ordered Ge2.5Si1.5C in R3m (biaxial ε_∥ = -1.5%, (0001) plane) was studied in PBEsol, where its V/N equals 16.9 Å3/atom.
Within PBEsol+SOC, TaGe in F-43m is found to have a V/N of 24.3 Å3/atom.
Within MACE-MPA-0 (machine-learned potential), ErPt2Si2 in I4/mmm is found to have a V/N of 17.1 Å3/atom.
Within optB88-vdW, SnCdO2 in P4mm (at 4 GPa) is found to have a V/N of 15.6 Å3/atom.
Within SevenNet-l3i5 (machine-learned potential), OsAgS3 in R3c (biaxial ε_∥ = +2%, (0001) plane) is found to have a V/N of 18.5 Å3/atom.
CuGaI4 in I-4 (biaxial ε_∥ = +1.5%, (001) plane) was studied in PBEsol, where its V/N equals 36.1 Å3/atom. In the lab, unstrained CuGaI4 (I-4) shows a volume of 35.91 Å³/atom (diffraction).
Within MACE-MPA-0 (machine-learned potential), matlockite PbFCl is found to have a V/N of 21.3 Å3/atom. In the lab, it shows a volume of 20.40 Å³/atom (diffraction).
Within PBE, LaLuAl2O6 in Pm is found to have a V/N of 12.5 Å3/atom.
InAlPSb in P-4m2 (uniaxially strained by -1% along [100]) was studied in PBEsol, where its V/N equals 26.9 Å3/atom.
Within PBEsol, Mg2Y in P63/mmc is found to have a V/N of 25.8 Å3/atom.
Within r²SCAN, Nb2CN in P4/mmm (+4.5% uniaxial strain along [100]) is found to have a V/N of 11.2 Å3/atom.
fluorite-type CoSi2 in Fm-3m was studied in PBEsol, where its V/N equals 12.5 Å3/atom. Experiment gives it a volume of 12.87 Å³/atom (diffraction).
Within PBEsol, W2B in I4/mcm is found to have a V/N of 12.2 Å3/atom. In experiments on it, the volume is 12.26 Å³/atom (diffraction).
θ-Al2Cu in I4/mcm was studied in PET-OMat-S (machine-learned potential), where its V/N equals 14.9 Å3/atom. As measured, it has a volume of 14.96 Å³/atom (diffraction).
Within PET-OMat-S (machine-learned potential), ordered Hf0.5Ti0.5O2 in P2/c (biaxial ε_∥ = +1.6%, (001) plane) is found to have a V/N of 11.6 Å3/atom.
Within PET-OMat-S (machine-learned potential), Cu2ZnSnSSe3 in Cm is found to have a V/N of 22.9 Å3/atom.
Within MACE-MPA-0 (machine-learned potential), PtNiGeSi in Pmn21 is found to have a V/N of 14.5 Å3/atom.
NbZr2N3 in P-3m1 was studied in PBE, where its V/N equals 11.6 Å3/atom.
Ba2NdNbO6 in C2/m was studied in PBEsol, where its V/N equals 15.3 Å3/atom. Experiment gives it a volume of 15.69 Å³/atom (diffraction).
Ca2Cd6SiGe in P4mm (uniaxially strained by -1.6% along [001]) was studied in MACE-MPA-0 (machine-learned potential), where its V/N equals 24.5 Å3/atom.
Within r²SCAN, HfTa3Si4 in Pmmm is found to have a V/N of 16.0 Å3/atom.
Within PBE, Li2VAlO4 in P2/m is found to have a V/N of 8.7 Å3/atom.
SnWO5 in Pm (+1.2% uniaxial strain along [100]) was studied in PBE, where its V/N equals 13.9 Å3/atom.
Au2Si in P63/mmc was studied in PBEsol, where its V/N equals 16.9 Å3/atom.
Within r²SCAN, Ge13Si in R3m is found to have a V/N of 22.6 Å3/atom.
Cr2CO in P-6m2 was studied in PBEsol+U (remark: doubtful), where its V/N equals 8.3 Å3/atom.
Within PBE, Ge in Ia-3 is found to have a V/N of 22.3 Å3/atom. When Ge (Fd-3m) is measured, the volume is 22.63 Å³/atom (diffraction).
Within PBE, ordered Al0.5Ga0.5Sb in P3m1 is found to have a V/N of 30.1 Å3/atom.
TaRuCo2 in P4/mmm was studied in PBE, where its V/N equals 13.0 Å3/atom.
Within PBEsol, Li3Ca3CdPb in R-3m is found to have a V/N of 26.9 Å3/atom.
Within LDA, CuPt-ordered Ga2PAs in R3m is found to have a V/N of 20.9 Å3/atom.
Ba4CaZr5O15 in Cmmm (uniaxially strained by +2% along [001]) was studied in rigid-ion Morse (force field), where its V/N equals 14.8 Å3/atom.